| compound | symmetry | case | theory | remark | result | experimental value |
|---|---|---|---|---|---|---|
| Rb2SnBrClI4 | I4mm | on the lattice of Cs2SnBrClI4 | DFT (PBE) | - | m_e* 0.60 mₑ | - |
| TiWCO | R3m | - | DFT (r2SCAN) | - | average volume per atom 10.5 Å3/atom | - |
| InBP2 | R3m | +2% (0001) biaxial strain | DFT (PBE) | - | average volume per atom 19.1 Å3/atom | - |
| HgTe | F-43m | - | CHGNet 0.3.0 (machine-learned potential) | - | bulk modulus K 25 GPa | bulk modulus = 42.3 GPa |
| Co3AgCuIn | P3m1 | - | DFT (PBEsol) | - | formation energy 0.35 eV per atom | - |
| Fe3Co5 | Pmm2 | - | EAM (force field) | - | average volume per atom 11.3 Å3/atom | - |
| PbTiO2S | P4/mmm | - | DFT (r2SCAN) | - | m_h* (harmonic average over directions) 0.151 mₑ | - |
| Pb2SeTe | P4/mmm | uniaxial strain ∥ [110]: -0.75% | DFT (PBE) | - | mean transverse strain ε_trans 0.052 % | - |
| NbTi3Si8 | Pmm2 | - | PET-OMat-S (machine-learned potential) | - | average volume per atom 14.6 Å3/atom | - |
| AlGa2N3 | Imm2 | pressurized to 8 GPa | DFT (PBEsol) | - | Hill-averaged shear modulus G_H 111.3 GPa; Young's modulus E in the Hill approximation 286.9 GPa; Poisson's ratio (Voigt–Reuss–Hill average) 0.288; longitudinal wave velocity of the polycrystalline aggregate 8.313 km s⁻¹; polycrystalline transverse sound velocity 4.533 km s⁻¹ | - |
| TiSnS3Se | P3m1 | - | MACE-MPA-0+D3(BJ) (machine-learned potential) | - | bulk modulus K 34 GPa | - |
| ZrTiH4 | C2/m | -2% biaxial strain in the (001) plane | MACE-MPA-0 (machine-learned potential) | doubtful | strain energy 4.662 meV per atom; mean in-plane stress σ_∥ (positive = tensile) -4.434 GPa | - |
| Li2BiNbO6 | R-3 | +0.5% (0001) biaxial strain | DFT (r2SCAN) | - | m_e* 0.66 mₑ | - |
| chalcopyrite zinc silicon diarsenide | I-42d | -1% (001) biaxial strain | PBE0@PBE | - | computed band gap E_g 2.47 eV | unstrained ZnSiAs2 (I-42d): band gap = 1.7 eV |
| TaRu3 | Pm-3m | - | DFT (PBE) | - | N(E) within ~0.2 eV of E_F 1.150 states/eV per atom; average electron speed at the Fermi level 4.696 10⁵ m/s; Hill-averaged shear modulus G_H 130.5 GPa; Young's modulus E in the Hill approximation 338.6 GPa; elastic modulus C11 393.8 GPa; elastic modulus C12 221.6 GPa | - |
| BiCl3 | - | sheet, +1.6% uniaxial strain in its plane, at right angles to a shortest lattice vector | PET-MAD-S 1.6+D3(BJ) (machine-learned potential) | - | strain energy 0.280 meV per atom; σ_2D (uniaxial, tensile positive) 0.121 N/m | - |
| magnesium germanium nitride | P3m1 | - | r2SCAN+D3(BJ) | - | average volume per atom 11.9 Å3/atom | - |
| Cd2Hg2S3Se | P3m1 | biaxially strained by +2% in the (10-10) plane, cell otherwise fixed | DFT (PBE) | without LO-TO splitting | highest optical phonon frequency at Γ 255 cm-1 | - |
| B2 IrAl | - | uniaxial strain ∥ [111]: -1% | MACE-MPA-0 (machine-learned potential) | without LO-TO splitting | highest optical phonon frequency at Γ 275 cm-1 | - |
| HfZr2Al | Fm-3m | lattice fixed to that of HfZr2Ga | WC | - | N(E) within ~0.2 eV of E_F 1.367 states/eV per atom; average electron speed at the Fermi level 2.597 10⁵ m/s | - |
| BP | P63/mmc | - | rev-vdW-DF2 | - | bulk modulus K 72 GPa | BP (F-43m): bulk modulus = 169 GPa |
| NaInTe2 | I4/mcm | - | DFT (PBEsol) | - | m_e* 0.21 mₑ | - |
| Hf3NbC4 | Pm-3m | - | DFT (PBE) | - | average volume per atom 12.2 Å3/atom | - |
| SnSi4C3Ge2 | R3m | - | GFN1-xTB (tight binding) | - | average volume per atom 15.6 Å3/atom | - |